Simulation summary

At the DFT-PBEsol level, L12 Ni3Ge [Pm-3m] shows a mean Fermi speed of 1.626 10⁵ m/s. According to DFT-PBE, Hg₂K [Imma, #74] (remark: doubtful) has a lattice parameter a of 5.370 Å, a length of lattice vector c of 9.425 Å, an average nearest-neighbor distance ⟨d_NN⟩ of 3.319 Å, a shortest Hg nearest-neighbour distance of 3.139 Å and a distance from mercury to the furthest atom in its first coordination sphere of 3.240 Å. In the lab, Hg2K (Imma) shows a = 5.16, b = 8.1, c = 8.77 Å (diffraction, on the paper's own axes). At the vdW-DF-C09 level, AlBNP [Pmm2, #25] (remark: doubtful: the gap is so narrow that the bands may be crossed or inverted) shows a theoretical VBM–CBM gap of 0.10 eV. At the SevenNet-l3i5 (machine-learned potential) level, Ru₂Cd₂O₇ [Fd-3m, #227] (remark: without LO-TO splitting) shows a maximum zone-center phonon frequency (no LO-TO splitting) of 639 cm⁻¹. At the rigid-ion Morse (force field) level, ZrMg₄GeO₈ [C2/m, #12] (remark: without LO-TO splitting) shows a maximum zone-center phonon frequency (no LO-TO splitting) of 861 cm⁻¹. According to PW91, ordered GaP₀.₂₅As₀.₂₅Sb₀.₅ [Cm, #8] (+1.6% biaxial strain in the (001) plane) has a strain-induced change in total energy of 4.109 meV/atom and an average in-plane stress (tensile positive) of 1.631 GPa. According to r2SCAN+rVV10, ordered Sn₁.₅Ge₀.₅C [Imm2, #44] has a near-Fermi-level density of states (DOS, window half-width ≈ 0.2 eV) of 0.072 states/eV per atom. According to DFT-PBEsol, ordered AlTa₀.₅Nb₀.₅O₄ [Immm, #71] has an E_form of -2.93 eV per atom. At the r2SCAN+rVV10 level, Ni₅Pd₂PtSi₈ [Pm, #6] (-3% biaxial strain in the (100) plane) shows a near-Fermi-level density of states (DOS, window half-width ≈ 0.4 eV) of 0.257 states/eV per atom. According to DFT-r2SCAN, W₆Ta [I4/mmm, #139] (+1.5% biaxial strain in the (001) plane) has a near-Fermi-level density of states (DOS, window half-width ≈ 0.2 eV) of 0.333 states/eV per atom. According to rev-vdW-DF2, PtW₂Se₂Te₄ [P3m1, #156] (on the lattice of Cr2PtSe2Te4) has a theoretical VBM–CBM gap of 0.00 eV. At the DFT-PBE level, Sc2InGaO6 [P-3m1] (-0.75% uniaxial strain along [0001]) (remark: without LO-TO splitting) shows a maximum zone-center phonon frequency (no LO-TO splitting) of 622 cm⁻¹.